First-principles data

With PET-OMat-S (machine-learned potential), we obtain for rhombohedral In3Al2P4Sb (space group #160) a bulk modulus B of 58 GPa.
With DFT (r2SCAN), we obtain for tetragonal CsMg4P3 (space group #123) a lowest optical phonon frequency at Γ (imaginary shown as negative) of 41.34 cm-1, a relative permittivity εr (electronic contribution, averaged over directions) of 5.799 and a n_avg (long-wavelength limit, mean over directions) of 2.408.
With hybrid DFT (HSE06), we obtain for NbMoPd (space group P4/nmm) (+1% biaxial strain in the (001) plane) a lowest optical phonon frequency at Γ (imaginary shown as negative) of 105.0 cm-1.
Calculations on MgBeCu2F8 (space group P-1) with DFT (r2SCAN) (remark: doubtful) yield an electron effective mass m* of 7.61 m_e.
With DFT (PBEsol), we obtain for LaCo2Al (space group R-3m) (remark: doubtful: it relaxed to a cell whose proportions differ from the given one's by over 8%) a lowest optical phonon frequency at Γ (imaginary shown as negative) of 84.07 cm-1.
Calculations on trigonal CaAl2C2 (space group #164) (-3.6% biaxial strain in the (0001) plane) with DFT (r2SCAN) yield an a-axis length of 3.336 Å, a unit-cell edge length c of 6.342 Å, a theoretical density of 3.207 g/cm^3, an avg. NN distance rNN of 2.119 Å, a minimum first-shell distance around Ca of 2.655 Å and a largest Ca–ligand distance in the first coordination shell of 3.007 Å.
With DFT (r2SCAN), we obtain for trigonal RuNi (space group #164) an electronic DOS in a window of about ±0.2 eV centered on the Fermi energy of 1.330 states/eV per atom, a mean carrier speed at the Fermi energy of 2.910 10⁵ m/s, an orientationally averaged unscreened plasma frequency of 6.005 eV, an ab-plane unscreened plasma frequency of 5.931 eV, a bare c-axis plasma frequency ωp,c of 6.151 eV and a ρ0λ averaged over transport directions of 5.662 10⁻¹⁶ Ω m².
Calculations on Ca2AgAu3In2 (space group P-4m2) with hybrid DFT (HSE06) (remark: doubtful: the cells may differ in a second way, such as a distortion that only some of them made, so their differences needn't come from the stated change) yield an ω_max(Γ) of the simulation cell of 202.8 cm-1.
Calculations on tetragonal ordered In0.4Al0.6P (space group #119) (on the lattice of In2Al3As5) with hybrid DFT (HSE06) yield a computed smallest valence-to-conduction band gap at the same k-point of 2.055 eV.
Calculations on NaRh3B (space group P6/mmm) with hybrid DFT (HSE06) yield a formation energy of -0.14 eV atom⁻¹.
With DFT (r2SCAN), we obtain for orthorhombic Zn2InNO2 (space group #36) (remark: without LO-TO splitting) a highest optical phonon frequency at Γ of 598 cm-1.
With PET-MAD-S 1.6 (machine-learned potential), we obtain for orthorhombic AgHg2BS4 (space group #31) a mean atomic volume of 20.8 Å³/atom.
With evGW@r2SCAN, we obtain for CaMoSe4 (space group I41/a) (on the lattice of SrMoSe4) a computed smallest valence-to-conduction band gap at the same k-point of 1.592 eV.
Calculations on C54 RuAl2 (+1.5% uniaxial strain along [010]) with DFT-LDA yield a strain energy Es of 2.853 meV atom⁻¹ and a uniaxial normal stress (compression negative) of 4.471 GPa.
With DFT (PBEsol), we obtain for tetragonal Pb2TiNbO6 (space group #123) (+1% biaxial strain in the (001) plane) (remark: without LO-TO splitting) a highest optical phonon frequency at Γ of 648 cm-1.
With hybrid DFT (HSE06), we obtain for chalcopyrite MgSnP2 a computed band gap Eg of 2.13 eV.
Calculations on rhombohedral Zn2ScAl3O8 (space group #166) with hybrid DFT (HSE06) yield a computed smallest valence-to-conduction band gap at the same k-point of 5.478 eV.
Calculations on tetragonal ordered Hf0.5Zr0.5Mo (space group #123) with hybrid DFT (HSE06) yield a mean atomic volume of 18.2 Å³/atom.
With HISS+SOC, we obtain for monoclinic SrScCuTe3 (space group #11) a computed smallest valence-to-conduction band gap at the same k-point of 1.013 eV.
With PET-OMat-S (machine-learned potential), we obtain for rhombohedral RhNiSi4 (space group #166) a lowest optical phonon frequency at Γ (imaginary shown as negative) of 80.32 cm-1.
Calculations on tetragonal LuTa2Ru3 (space group #123) with optB88-vdW yield a computed band gap Eg of 0.00 eV.
With SevenNet-l3i5 (machine-learned potential), we obtain for Hf2TiZr6Ag3 (space group Cmmm) (-1.5% biaxial strain in the (001) plane) a mean atomic volume of 21.0 Å³/atom.
Calculations on CdHg4SeTe4 (space group R3m) (+3% biaxial strain in the (11-20) plane) with hybrid DFT (HSE06) yield a mean atomic volume of 35.4 Å³/atom.
With PET-OMAD-S+D3(BJ) (machine-learned potential), we obtain for rhombohedral indium monotelluride (space group #160) an average lattice thermal conductivity at 300 K of 2.880 W/m-K, a basal-plane (⊥ c) lattice thermal conductivity at T = 300 K of 3.395 W/m-K, a c-axis lattice thermal conductivity at 300 K of 1.851 W/m-K and a Tr(κL)/3 at 300 K with zero isotopic mass variance of 2.906 W/m-K. When InTe (I4/mcm) is measured, the thermal conductivity is 1 W/(m K) (300 K) and the thermal conductivity is 1.2 W/(m K) (single crystal, along c, 300 K, less the electrons' part, PPMS thermal transport option).
With hybrid DFT (HSE06), we obtain for rhombohedral In2B3As2Sb3 (space group #160) a computed band gap Eg of 0.00 eV.
With DFT (r2SCAN), we obtain for CaCuTeF (space group P4/nmm) (-1.5% biaxial strain in the (001) plane) a strain energy Es of 2.732 meV atom⁻¹ and a ⟨σ∥⟩ (tension positive) of -1.587 GPa.
With DFT (PBEsol), we obtain for tetragonal RbNa2TeF (space group #123) an electron effective mass m* of 0.23 m_e.
With PET-OMat-S (machine-learned potential), we obtain for tetragonal MnIrGa (space group #107) (remark: not the ground state) a GH of 87.91 GPa, an E_VRH of 232.9 GPa, an elastic stiffness constant C11 of 403.3 GPa, an elastic stiffness constant C12 of 90.67 GPa, an elastic stiffness constant C13 of 188.7 GPa and an elastic stiffness constant C33 of 257.7 GPa.
Calculations on cubic Pd7Ga (space group #225) with hybrid DFT (HSE06) (remark: without LO-TO splitting) yield a highest optical phonon frequency at Γ of 241 cm-1.
With DFT (PBEsol), we obtain for orthorhombic ThTeF2 (space group #59) (-0.8% uniaxial strain along [001]) a lowest optical phonon frequency at Γ (imaginary shown as negative) of 65.38 cm-1.
With vdW-DF-cx, we obtain for SnPt4S3Se7 (space group P3m1) a mean atomic volume of 20.3 Å³/atom.
With HSEsol, we obtain for Ni9Cu2Ag (space group C2/m) a mean atomic volume of 11.4 Å³/atom.